Simulation summary

| Formula | Symmetry | Case | experimental value | Functional | Result |
|---|---|---|---|---|---|
| orthorhombic Br3CsPb | No. 62 | - | a = 8.244, b = 11.735, c = 8.198 Å (293 K, diffraction, on the paper's own axes), density = 4.87 g/cm³ (orthorhombic, 300 K) | LDA | lattice constant a 9.435 Å; lattice constant b 4.476 Å; lattice constant c 16.24 Å; density 5.615 g/cm³; mean distance to the nearest neighbour 3.047 Å |
| tetragonal AlCdFS2 | No. 123 | at the lattice parameters of PbAlS2F | - | LDA | elastic constant C33 166.8 GPa; elastic constant C44 24.67 GPa |